{"compound": "Bi3SbS6", "system": "sheet", "method": "PBEsol+D3(BJ)", "remark": "doubtful", "electron affinity [eV]": 5.54}
{"compound": "Ag2LiGe", "space_group": "Fm-3m", "system": "(110) surface, film thickness 11.4 Å", "method": "PBE", "surface energy [J/m²]": 0.65}
{"compound": "ordered Ge0.75Si0.25O2", "space_group": "C2", "system": "V_Ge^0 defect (site 2 of 2), 24-atom supercell", "method": "PBEsol+D3(BJ)", "calculated widest band gap in the vicinity of the Fermi level [eV]": 2.428, "calculated electronic gap between occupied and empty levels [eV]": 2.428}
{"compound": "InGaBiI", "space_group": "P63mc", "method": "PBE", "a-axis length [Å]": 5.166, "c [Å]": 13.04, "calculated density [g/cm³]": 5.736, "avg. NN distance r_NN [Å]": 2.877, "closest atom–atom distance [Å]": 2.828}
{"compound": "ordered Sn0.5Ge0.5", "space_group": "P-3m1", "system": "(10-10) surface, hydrogen-terminated film, 7.4 Å thick", "method": "PBEsol", "N(E) within ~0.2 eV of E_F [states/eV per atom]": 0.059, "surface formation energy with respect to the bulk and H2 molecules [J/m²]": 0.257}
{"compound": "alpha-Al2ZnS4", "system": "V_Zn^0 defect, 28-atom supercell", "method": "HSEsol", "remark": "doubtful: the moment doesn't fit the electron count, so bands are partly filled on this k-mesh", "calculated widest band gap in the vicinity of the Fermi level [eV]": 2.657, "calculated electronic gap between occupied and empty levels [eV]": 0.000, "total magnetic moment per cell [μB]": 0.999, "highest spin moment of any atom [μB]": 0.147, "observed": "undoped Al2ZnS4 (Fd-3m): band gap = 3.5 eV (single crystal, 300 K, optical absorption edge)"}
{"compound": "SnGe2O6", "space_group": "C2", "method": "PBE", "one-third of the trace of the high-frequency dielectric tensor": 3.293, "directionally averaged long-wavelength refractive index": 1.815}
{"compound": "Al2Ru4NbTi", "space_group": "R-3m", "system": "(10-10) surface, film thickness 6.2 Å", "method": "r2SCAN", "WF [eV]": 4.20}
{"compound": "MoSSe", "space_group": "P-3m1", "method": "rev-vdW-DF2", "calculated E_g [eV]": 0.54, "observed": "MoSSe (Janus 1H monolayer, P3m1): optical gap = 1.75 eV (monolayer, 77 K, photoluminescence)"}
{"compound": "MoZrTeO8", "space_group": "P3m1", "method": "PBE", "remark": "doubtful", "average electron effective mass [m_e]": 3.17}
{"compound": "W2GeSi3", "space_group": "Amm2", "system": "(010) surface, 4.6 Å film", "method": "PBE", "surface energy [J/m²]": 2.00}
{"compound": "TiS2", "space_group": "P-3m1", "system": "sheet, N = 3 layers", "method": "PBE+D3(BJ)", "WF [eV]": 5.83}
{"compound": "MoSi4C5", "space_group": "P3m1", "system": "V_Si^0 defect (site 4 of 4), 40-atom supercell", "method": "PBEsol", "remark": "doubtful: the average over energy may be far from the value at the Fermi level itself, and can even change the other way", "N(E) within ~0.4 eV of E_F [states/eV per atom]": 0.214}
{"compound": "rutile TiO2", "space_group": "P42/mnm", "system": "(100) surface, 9.2 Å film", "method": "LDA", "electron affinity [eV]": 5.48, "observed": "TiO2 (rutile, P42/mnm): electron affinity = 4 eV"}
{"compound": "fluorite-type ScH2", "system": "O_H defect, 3.12% O substitution", "method": "r2SCAN", "a-axis length [Å]": 4.788, "average nearest-neighbor distance at the 4-coordinate dopant site [Å]": 2.063, "relative change in volume per atom [%]": 1.038}
{"compound": "Al6NbTi", "space_group": "C2/m", "system": "In_Al defect (next to 8 Al, 1 Nb and 3 Ti), 1 of 18 replaced", "method": "PBE", "remark": "doubtful: it includes the strain energy of another functional's geometry", "substitution energy [eV]": 0.86}
{"compound": "ordered Cs0.5K1.5Se3", "space_group": "Cm", "method": "PET-OMAD-S+D3(BJ) (machine-learned potential)", "mean atomic volume [A^3/atom]": 28.5}
{"compound": "Sn2SiGe3", "space_group": "P3m1", "method": "PBEsol", "a-axis length [Å]": 4.178, "c [Å]": 20.69}
{"compound": "TiSnS4", "space_group": "Imma", "system": "(110) surface, 7.5 Å film", "method": "HSE06", "electron affinity [eV]": 5.20}
{"compound": "ordered In0.5Ga0.5Se", "space_group": "Cm", "system": "sheet, 1 ML", "method": "LDA", "electron affinity [eV]": 4.32}
{"compound": "BiFeV", "space_group": "F-43m", "system": "Ta_V defect, 1 of 8 replaced", "method": "r2SCAN+rVV10", "calculated widest band gap in the vicinity of the Fermi level [eV]": 0.585, "calculated electronic gap between occupied and empty levels [eV]": 0.585}
{"compound": "ordered AlAs0.5P0.5", "space_group": "P-4m2", "method": "RPBE", "mean atomic volume [A^3/atom]": 22.6}
{"compound": "Al6SbP2As3", "space_group": "P31m", "system": "(10-10) surface, 12.0 Å film", "method": "HSE06@PBE", "calculated E_g [eV]": 2.20}
{"compound": "B3 AlSb", "system": "(110) surface, film thickness 4.4 Å", "method": "r2SCAN", "surface energy [J/m²]": 0.54}
{"compound": "Al4Cu", "space_group": "I4/mmm", "system": "Ni_Cu defect, 1 of 5 replaced", "method": "MACE-MPA-0 (machine-learned potential)", "substitution energy [eV]": -0.88}
{"compound": "L12 Al3Li", "system": "(111) surface, film thickness 4.6 Å", "method": "PBE", "calculated E_g [eV]": 0.00}
{"compound": "CdSe", "space_group": "Fm-3m", "method": "SCAN", "remark": "doubtful", "N(E) within ~0.4 eV of E_F [states/eV per atom]": 0.111}
{"compound": "Si3CGe2", "space_group": "I-4m2", "system": "V_C^0 defect, 30-atom supercell", "method": "PBE", "N(E) within ~0.4 eV of E_F [states/eV per atom]": 0.208}
{"compound": "Al6As", "space_group": "R-3m", "system": "Ge substituting for Al (next to 5 Al and 1 As), 8.33% Ge", "method": "PBE+D3", "remark": "doubtful: the average over energy may be far from the value at the Fermi level itself, and can even change the other way", "N(E) within ~0.4 eV of E_F [states/eV per atom]": 0.252}
{"compound": "ordered W0.75Mo0.25SSe", "space_group": "Pm", "method": "HSE06@PBE", "calculated E_g [eV]": 1.27}
{"compound": "ordered Sc0.75Al0.125In0.125N", "space_group": "Pm", "method": "PBE", "ΔH_f [eV per atom]": -1.49}
{"compound": "AlLaO3", "space_group": "I4/mcm", "system": "V_La^0 defect, 40-atom supercell", "method": "PBE", "mean outward NN displacement Δr around the defect [Å]": 0.090, "maximum displacement of a host atom from its unrelaxed position [Å]": 0.303}